Simulation summary

Compound & Space group & Case & observed & Method & Remark & Result \\
\hline
Ga8BiSb7 & F-43m & - & - & r2SCAN+rVV10 & - & elongation of the equilibrium morphology 1; flatness of the Wulff construction 1; mean specific surface energy of the Wulff polyhedron 0.684 J/m^2; E_f of a 5 nm nanoparticle -0.022 eV atom⁻¹; sphericity of the Wulff shape 0.95 \\
monoclinic Br₂C₂N₂O₂(101) & P2₁/c & - & - & r2SCAN & on (101), next to C and O & DFT-r2SCAN energy of side-by-side H₂ dissociation products -0.11 eV \\
orthorhombic GeN₂Zn & Pna2₁ & - & - & HSE06 & - & minimum vertical separation between the two lowest conduction bands near the CBM (HSE06, up to 5 eV) 2.48 eV \\
B3 AlSb & - & - & volume = 28.86 Å³/atom (diffraction) & r2SCAN+rVV10 & - & atomic volume 29.2 Å³ per atom \\
monoclinic HfSSe₂ & P2₁/m & - & - & the study of doping limits (r2SCAN+rVV10, against HSE06's band edges) & - & n-type pinning energy below the CBM -0.51 eV; minimum of the electron and hole doping limits -0.51 eV \\
tetragonal B₂Nb₃ & P4/mbm & - & - & r2SCAN+rVV10 & - & elongation of the equilibrium morphology 1; flatness of the Wulff construction 1.04; largest {hkl} Wulff area fraction 34.4 %; mean specific surface energy of the Wulff polyhedron 3.45 J/m^2; E_f of a 5 nm nanoparticle -0.389 eV atom⁻¹; sphericity of the Wulff shape 0.97 \\
SbTeSe & C2/m & (40-1) surface & - & r2SCAN+rVV10 & - & WF 5.01 eV \\
monoclinic Se₂Ta₃Te₄ & C2/m & - & - & r2SCAN+rVV10 & - & exfoliation energy normalised by in-plane area 25.91 meV/Å² \\